compound; symmetry; system; experimental value; method; volume [Å³/atom]
CoPdNi2; P4/mmm; -; -; PET-OMat-S (machine-learned potential); 12.0
VZn3; Pm-3m; -; volume 14.24 Å³/atom (diffraction); DFT (PBEsol); 13.3
Ta4Ti2C3; P3m1; -; -; DFT (r2SCAN); 13.6
ordered Mg0.75Zn0.25Te; P-43m; +3% biaxial strain in the (111) plane; -; DFT (PBEsol); 33.1
BaMg4Ge3; P4/mmm; -; -; MS1; 23.5
MgScPtAu; F-43m; -; -; DFT (r2SCAN); 17.5
Sn2Si3Ge5; R3m; -; -; PET-OMAD-S (machine-learned potential); 24.0
Ca2CuO3; Immm; -; volume 12.56 Å³/atom (diffraction); DFT (r2SCAN); 12.4
white tin (Sn); -; +2% biaxial strain in the (110) plane; unstrained Sn (I41/amd): volume 27.06 Å³/atom (298 K, diffraction); GFN1-xTB (tight binding); 22.8
Mo2Al; P-3m1; -; -; DFT (PBEsol); 15.1
Zr4PtAg; P4/mmm; -; -; PET-OMat-S (machine-learned potential); 20.9
Cs4ZnP2; R-3m; -1.6% biaxial strain in the (0001) plane; -; SevenNet-l3i5+D3(BJ) (machine-learned potential); 42.6
Mg2Zn2S3Se; P3m1; -; -; PET-OMat-S (machine-learned potential); 22.5
YScO3; Imma; at 15 GPa; -; r2SCAN+D3(BJ)-ATM; 11.5
Cd3HgS3Te; Cm; -; -; DFT (r2SCAN); 27.7
In4Al2PSb5; P3m1; -; -; OFR2; 31.0
chalcopyrite CdGeP2; I-42d; -; volume 22.15 Å³/atom (diffraction); hybrid DFT (HSE06); 22.5
Ti3Bi2; R-3m; -; -; DFT (PBEsol); 20.6
Si2CGe; Fmm2; -; -; hybrid DFT (HSE06); 16.3
SrCu2Se2; P-3m1; -; -; DFT (PBEsol); 20.3
Ba3MoO6; C2/m; -; -; MACE-MPA-0 (machine-learned potential); 17.6
Hf2CN; Pnnm; -; -; r2SCAN+SOC; 12.1
Cd6HgSe3Te4; R3m; -; -; DFT (r2SCAN); 32.5
TiTa2B4; Immm; -; -; rMS-RPBEl; 10.1